Computed values

* CaAgSb (space group P63mc): r²SCAN and r²SCAN+rVV10 static k value 20
* BaMoO<sub>4</sub> (space group I4<sub>1</sub>/amd): r2SCAN static k value 7; vs measured: BaMoO4 (I41/a): static permittivity 8.6 (polycrystal, microwave dielectric measurement)
* Sr<sub>3</sub>GeSe<sub>4</sub> (space group Pmn2<sub>1</sub>): r²SCAN and r²SCAN+rVV10 static k value 36
* Ba<sub>3</sub>Al<sub>2</sub>As<sub>4</sub> (space group Pnma): r²SCAN and r²SCAN+rVV10 static k value 18
* MoO(PO4) (space group Pnma): r²SCAN+U and HSE06 static k value 8
* pyrochlore Er<sub>2</sub>Ru<sub>2</sub>O<sub>7</sub>: PBEsol+U static k value 20
* KNaNbOF<sub>5</sub> (space group Pna2<sub>1</sub>): r2SCAN static k value 6
* DyGaO3 (space group Pnma): r2SCAN static k value 18
* InGaS3 (space group P61): r2SCAN static k value 10
* BaGe(AsO4)2 (space group C2/m): r2SCAN static k value 10
* kieserite-type FeSO<sub>4</sub>·H<sub>2</sub>O: r²SCAN+U and HSE06 static k value 7
* Li8NbO6 (space group P-1): r²SCAN and HSE06 static k value 13
* Ag<sub>5</sub>Ni<sub>2</sub>F<sub>12</sub> (space group C2/m): r²SCAN+U and HSE06 static k value 9
* Ba<sub>8</sub>SrB<sub>6</sub>N<sub>12</sub> (space group Pm-3m): r2SCAN (remark: has imaginary modes) static k value 17
* Cu(IO3)(OH) (space group Pnma): r²SCAN+rVV10 and HSE06 static k value 9
* CuTaO<sub>3</sub>F (space group P-1): r²SCAN and HSE06 static k value 10
* IrTe<sub>6</sub>Br<sub>3</sub> (space group R-3c): r²SCAN and r²SCAN+rVV10 static k value 23
* MnVF<sub>4</sub> (space group Cmmm): r²SCAN+U and HSE06 static k value 6
* Li<sub>2</sub>AgSb (space group F-43m): r2SCAN static k value 28
* AgBiP2S6 (space group P-1): r²SCAN and r²SCAN+rVV10 static k value 24
* CaCoRuO<sub>6</sub> (space group P312): PBEsol+U static k value 22
* CaSeO<sub>4</sub> (space group I4<sub>1</sub>/a): r2SCAN static k value 10
* B1 AlN: r2SCAN static k value 18; vs measured: AlN (phase not stated): static permittivity 8.5 (ceramic, solid-phase sintered)
* Ba<sub>4</sub>MnSn<sub>3</sub>O<sub>12</sub> (space group Im-3m): r²SCAN+U and HSE06 static k value 23